## ScMgCd14 (space group No. 123), (101) facet, slab: large
r2SCAN results
meta-GGA (r2SCAN) adsorption energy for *O: -1.30 eV

## YBi15Zr16O56 (space group No. 166)
r2SCAN results
formation energy: -2.6 eV per atom

## K3Mg2Cl7 (space group No. 139), (001) facet
r2SCAN+rVV10 results
surface energy per unit area: 0.2 J/m2

## CsYZnTe3 (space group Cmcm)
HSE06+D3 results
mean atomic volume: 34 Å³/atom
experimental value: volume 35.46 Å³/atom (153 K, diffraction)

## vanadium(IV) telluride (space group No. 12)
r2SCAN+rVV10 results
energy per unit area required to peel a layer from the bulk: 22.08 meV Å⁻²

## Y3Cu4W8SbO32 (space group No. 5), non-spin-polarized
HSE06 results
mean atomic volume: 12 Å³/atom

## famatinite-type Cu3AsSe4
r2SCAN results
formation energy: -0.2 eV per atom
experimental value: formation enthalpy -146.3 kJ/mol (powder, 298 K, EMF)

## BaCu2GeS4 (space group P3121), (10-14) surface
r2SCAN results
remark: on (10−14), next to Cu and S
r2SCAN activation energy for dissociation of adsorbed H2: 0.73 eV
dissociative adsorption barrier of gas-phase H2 (r2SCAN): 0.635 eV
H2 dissociation TS energy (r2SCAN): 0.63 eV

## LaCuGe2 (space group No. 63)
r2SCAN results
mean atomic volume: 20 Å³/atom

## Ba2Zn6Ge3 (space group No. 189), (10-10) facet
BEEF-vdW, on RPBE's structures results
energy of adsorption Ead of oxygen at the BEEF-vdW level: -1.16 eV

## NiSnP (space group No. 61)
r2SCAN results
formation energy: -0.3 eV per atom

## Sc5GeSe5 (space group No. 12), (101) facet
r2SCAN results
surface energy per unit area: 0.6 J/m2

## AgAl7W12O48 (space group P1)
HSE06 results
calculated band-gap energy: 2.0 eV

## ordered Ga0.25Al0.75As (space group No. 121)
r2SCAN+rVV10 results
net magnetization: 0.0 μB per atom

## CeHCl2 (space group No. 194)
r2SCAN+rVV10 results
remark: the magnetic order is undecided
net magnetization: 0.0 μB per atom

## CoPd2 (space group No. 71)
r2SCAN results
density ρ: 10.85 g/cm3
signed distance to the hull of all other phases (positive above): 32 meV/atom
cohesive energy (E_coh): 4.30 eV per atom
density of states at the Fermi energy: 0.61 per eV per atom

## Hf2ZrP (space group No. 63)
r2SCAN results
surface energy of the most stable facet and termination: 1.86 J/m2
work function Φ for the most stable facet and termination: 4.05 eV

## NaCaAl(PO4)(OH)F2 (space group No. 11)
HSE06 results
calculated Eg^dir: 7.59 eV

## ordered Mg0.125Cd0.875Te (space group No. 216)
r2SCAN+rVV10 results
net magnetization: 0.0 μB per atom

## KBa7W8O32 (space group P1)
B3LYP results
net magnetization: 0.0 μB per atom

## BaZnF4 (space group Cmc21)
r2SCAN results
formation energy: -3.4 eV per atom

## Rb2NaMoCl6 (space group No. 225), (210) facet
r2SCAN+U+rVV10 results
surface energy per unit area: 0.4 J/m2

## Sr2IrO5 (space group Pnma)
r2SCAN results
shear modulus: 56 GPa
E-modulus: 142 GPa

## Ca2Ti3O8 (space group C2/m)
HSE06 results
calculated Eg^dir: 4.69 eV
density ρ: 3.67 g/cm3
signed distance to the hull of all other phases (positive above): -5 meV/atom